Computed values

compound & symmetry & system & functional & remark & result & expt. \\
\hline
S1 Se2 Te1 V2 & P3m1, No. 156 & - & r²SCAN+rVV10 & - & net magnetization 0.40 μB/atom & - \\
Hg4 Se4 Te1 Zn1 & I-4m2, No. 119 & - & Stillinger-Weber (force field) & without LO-TO splitting & highest-frequency Γ mode without LO–TO splitting 299 cm-1 & - \\
Au4 Rb4 S1 Se2 Te1 & Imm2, No. 44 & - & vdW-DF3-opt1 & - & formation enthalpy -0.72 eV atom⁻¹ & - \\
Ba1 Cu1 Ga1 Pd1 & R3m, No. 160 & +3% biaxial strain in the (0001) plane & HSE06 & - & volume per atom 24.9 Å³/atom & - \\
Li2 N2 Ti1 & P-3m1, No. 164 & on the lattice of Li2HfN2 & PBEsol & without LO-TO splitting & highest-frequency Γ mode without LO–TO splitting 611 cm-1 & - \\
Cu2 In1 Ta1 & Fm-3m, No. 225 & - & HSE06 & - & lowest q = 0 optical phonon frequency ν$_{opt}$ (minus sign if imaginary) 140.3 cm-1 & - \\
Co5 Pd1 & P-3m1, No. 164 & - & HSE06 & doubtful: the run may have ended in a false, metastable or unconverged electronic or spin state & lowest q = 0 optical phonon frequency ν$_{opt}$ (minus sign if imaginary) -217.4 cm-1 & - \\
rutile-type ruthenium oxide & - & +1.12% shear strain between [100] and [001] & r2SCAN & - & computed bandgap energy 0.00 eV & unstrained RuO2 (P42/mnm): band gap 0 eV (a metal, no gap) \\
Mn2FeGa & F-43m & - & PBEsol & doubtful & B$_{0}$ 186 GPa & - \\
Cd1 Pb2 Sn2 Te5 & Imm2, No. 44 & on the lattice of MgPb2Sn2Te5 & SevenNet-l3i5 (machine-learned potential) & without LO-TO splitting & highest-frequency Γ mode without LO–TO splitting 119 cm-1 & - \\
As1 Ga7 P2 Sb4 & R3m, No. 160 & - & vdW-DF-C09 & - & computed bandgap energy 0.00 eV & - \\
As1 Cs2 F5 & I4mm, No. 107 & - & SCAN+rVV10 & - & volume per atom 21.6 Å³/atom & - \\
Ge1 S3 Se1 Zn2 & Cm, No. 8 & - & r²SCAN+SOC & - & effective mass of electrons 0.29 m0 & - \\
Cd1 Cu2 S2 Se2 V1 & Fmm2, No. 42 & - & r2SCAN & - & volume per atom 21.2 Å³/atom & - \\
Al1 In2 N3 & P3m1, No. 156 & at 15 GPa & B1WC & - & computed bandgap energy 1.65 eV & - \\
tetragonal BaPbO3 & I4/mcm & - & HSE06 & - & volumetric mass density 8.399 g/cm^3; nearest-neighbor distance averaged over all atoms 2.278 Å; lattice parameter along the a axis 5.990 Å; unit cell dimension c 8.651 Å; Pb-site bond length averaged over the 6 nearest neighbours 2.157 Å & BaPbO3 (perovskite, Pm-3m): density 8.3 g/cm³ \\